cesium hexachlorotungstate(V) (R3̄) was studied in r2SCAN+U+rVV10, where its V/N equals 27.8 Å^3/atom. In the lab, CsWCl6 (C2/c) shows a volume of 28.68 Å³/atom (diffraction).
BaMg₂Ag₄Zn (R3̄m) was studied in r²SCAN, where its unscreened plasma frequency equals 5.12 eV, its √⟨v_F²⟩ equals 7.18 ×10⁵ m/s, its figure of merit ρ0λ equals 14.8 ×10⁻¹⁶ Ω m², its minimum unscreened plasma frequency equals 3.70 eV, its maximum plasma energy ħω_p equals 5.69 eV and its ρλ product along the best axis equals 12.3 ×10⁻¹⁶ Ω m².
Y₃Ir₂Zn₉ (Immm) was studied in r²SCAN, where its density of electronic states at εF equals 0.58 per eV per atom.
titanium phosphide (P6₃/mmc) was studied in r²SCAN, where its average Bader charge of Ti equals 1.52 e and its average Bader charge of P equals -1.52 e.
Within r²SCAN, VW3Mo4 (Pmmm) is found to have a C11 of 503 GPa, a C12 of 171 GPa, a C13 of 171 GPa, a C22 of 450 GPa, a C23 of 223 GPa and a C33 of 446 GPa.
La₁₂Mn₅C₁₅ (P6̄2m) was studied in r²SCAN, where its bulk modulus equals 97 GPa.
Within r²SCAN, Na₃MgHP₂O₈ (P1̄) is found to have an average Bader charge of Na of 0.89 e, an average Bader charge of Mg of 1.79 e, an average Bader charge of H of 0.64 e, an average Bader charge of P of 3.87 e and an average Bader charge of O of -1.61 e.
Ag2MnF8 (C2/m) was studied in r2SCAN+U, where its C46 equals 3.4 GPa.